Simulation summary

Calculations on VNb2Ta3N6 (space group P3) with MACE-MPA-0 (machine-learned potential) yield a ΔH_f of -0.95 eV atom⁻¹. Calculations on an ultrathin sheet of ReMo2WS8 (both in-plane lattice constants changed by -2.4%) with PET-OMAD-S (machine-learned potential) yield a strain-induced change in total energy of 16.25 meV per atom and an average in-plane stress (tensile positive) of -4.073 N/m. With PET-OMat-S (machine-learned potential), we obtain for SnPbSSe (space group Pmm2) a softest optical mode frequency at q = 0 (negative if unstable) of -110.1 cm⁻¹. Calculations on W3NbS8 (space group Imm2) with PBE+D3(BJ) yield a cell volume per atom of 17.6 Å³/atom. With Stillinger-Weber (force field), we obtain for an ultrathin sheet of Mo2SeTe3 (ε = +1% along the shortest lattice translation, zero transverse strain) a strain-induced change in total energy of 0.974 meV per atom and an in-plane uniaxial stress (+ tensile, − compressive) of 0.872 N/m. Calculations on CuAu-ordered AlInAs2 (space group P-4m2) with rSCAN yield a calculated E_g of 1.18 eV. Calculations on ZrGeSiO6 (space group P2) with SCAN yield a cell volume per atom of 18.3 Å³/atom. With SCAN, we obtain for CsCl-type cesium bromide (external pressure of 2 GPa) a calculated E_g of 5.27 eV. Experimentally, CsBr (Pm-3m) at ambient pressure has a band gap of 7.3 eV. Calculations on rock-salt CsCl (space group Fm-3m) (at 2 GPa) with PBE yield a cell volume per atom of 39.2 Å³/atom. When CsCl (Fm-3m) at ambient pressure is measured, the volume is 43.24 Å³/atom (diffraction). With SevenNet-l3i5 (machine-learned potential), we obtain for Bi4AsO4I (space group C2/m) ([100] axis strained uniaxially by +0.75%) a cell volume per atom of 21.1 Å³/atom. With PBE, we obtain for SnTa3S6 (space group P63/mcm) (biaxially strained by -3% in the (0001) plane, cell otherwise fixed) a calculated E_g of 0.00 eV. Calculations on WNbS4 (space group P-6m2) (+0.5% (0001) biaxial strain) with PBE+D3(BJ) yield a softest optical mode frequency at q = 0 (negative if unstable) of 27.34 cm⁻¹.